formula, space group, experiment, method, result
GaF3, "Cmcm, no. 63", "GaF3 (R-3c): bulk modulus = 28 GPa (powder, angle-dispersive X-ray diffraction up to 10 GPa)", r2SCAN meta-GGA, bulk elastic modulus 48 GPa
Y2CuGa, "P4/mmm, no. 123", -, r2SCAN meta-GGA, hyperbolic bandwidth 0.00 eV; mean imaginary dielectric constant ε₂ due to interband transitions at wavelengths of 800 to 2500 nm 23
CaPtAl9, "P6_3/mmc, no. 194", -, r2SCAN meta-GGA, imaginary part of the interband dielectric function at 3 eV 20; imaginary part of the interband dielectric function at 5 eV 4.0
Li2Pd3B, "P4_332, no. 212", -, r2SCAN meta-GGA, ΔHf -0.45 eV/atom